First-principles data

tetragonal YZnIn$_6$ in P4/mmm, No. 123, neutral missing Y atom, 32-atom simulation cell, with respect to the elemental phases / MACE-MPA-0 (machine-learned potential) / defect formation energy: 1.85 eV
tetragonal NbRu$_3$ (100) in I4/mmm, No. 139, 5.8 Å thick film / SOGGA (remark: doubtful: it includes the strain energy of another functional's geometry) / surface energy per unit area: 3.32 J m-2
Y2ScNiCu2Al3 in Amm2, Pd substituting for Cu, 1 in 8 / PBEsol / ΔE$_{sub}$: -1.24 eV
TiVZn4 in P4/mmm, (110) surface, 9.6 Å film / WC (remark: doubtful) / calculated E$_g$: 0.00 eV
MgPt5Ga in P4/mmm, neutral Mg vacancy, 28-atom cell, from the pure elements / PBEsol / defect formation energy: 3.64 eV
cubic ScNi$_2$Ga in Fm$\bar{3}$m, No. 225 / r²SCAN+rVV10 / atomic volume: 13.3 Å3/atom [lab value: volume = 13.67 Å³/atom (diffraction)]
tetragonal CoAu$_2$Zn$_5$ in I4/mmm, No. 139 / r²SCAN+rVV10 / DOS within ~0.2 eV of E$_F$: 0.352 states/eV per atom
InCl3 in C2/m / rev-vdW-DF2 / shear modulus (VRH average): 8.53 GPa / Hill Young's modulus E$_H$: 21.80 GPa / Hill-averaged Poisson ratio: 0.278
tetragonal FeCo$_2$ in P4/mmm, No. 123, neutral missing Co atom (next to 8 Fe), 24-site supercell / r2SCAN / mean radial displacement of the defect's first coordination shell (positive outward): -0.062 Å / largest displacement magnitude among host-lattice atoms: 0.062 Å
hexagonal Ba$_3$In$_3$Ga$_2$ in P6$_3$/mmc, No. 194, neutral missing In atom, 32-site supercell / HSE06 / DOS within ~0.4 eV of E$_F$: 0.423 states/eV per atom
tetragonal BaIn$_2$Te$_4$ in P4/nbm, No. 125 / OFR2 (remark: doubtful: it includes the strain energy of another functional's geometry) / ΔH$_f$: -0.87 eV per atom
tetragonal copper zinc tin sulfide in I$\bar{4}$2m, No. 121, Cd-for-Cu substitution, substituted fraction x = 1/10 / PET-MAD-S 1.6 (machine-learned potential) / ΔE$_{sub}$: -0.05 eV
BeCdSe2 in Pmn21 / PET-MAD-S 1.6 (machine-learned potential) (remark: without LO-TO splitting) / highest Γ-point phonon frequency: 511 cm-1
tetragonal Sr$_2$Cu$_4$GeP$_3$ in P$\bar{4}$m2, No. 115 / HSEsol / DOS within ~0.4 eV of E$_F$: 0.236 states/eV per atom
monoclinic Ge$_{10}$SiC in Cm, No. 8, neutral Ge self-interstitial, 36-site supercell / r2SCAN / largest displacement magnitude among host-lattice atoms: 0.865 Å
hexagonal YAlCO (11$\bar{2}$0) in P6$_3$mc, No. 186, 8.6 Å thick film / N12-SX / calculated E$_g$: 2.03 eV
orthorhombic SrCaPdGa in Amm2, No. 38 / PET-OMat-S (machine-learned potential) / ΔH$_f$: -0.57 eV per atom
W2MoCo3 in Pmm2, (110) surface, 6.4 Å film / AM05 / DOS within ~0.2 eV of E$_F$: 1.301 states/eV per atom
orthorhombic MnFe$_2$Co$_8$Ni (010) in Cmm2, No. 35, 15.7 Å thick film / r2SCAN / calculated E$_g$: 0.00 eV
tetragonal Sc$_5$PtIn$_4$ (110) in P4/mmm, No. 123, 9.2 Å thick film / r2SCAN / work function Φ: 3.75 eV
tetragonal Y$_2$Au$_3$AgGa$_4$ in P$\bar{4}$m2, No. 115, neutral Au-on-Ga antisite defect (site 3 of 3), 30-site supercell / HISS / DOS within ~0.4 eV of E$_F$: 0.353 states/eV per atom
Ta3W13 in Amm2, Nb substituting for Ta (next to 2 Ta and 6 W), 1 in 6 / r2SCAN / ΔE$_{sub}$: 0.12 eV
cubic V$_6$IrNi in Pm$\bar{3}$, No. 200, Au-for-Ir substitution, substituted fraction x = 1/4 / GAM / ΔE$_{sub}$: 2.26 eV
hexagonal Sc$_3$PtGa$_5$ (10$\bar{1}$0) in P$\bar{6}$2m, No. 189, 17.2 Å thick film / HSEsol / work function Φ: 3.90 eV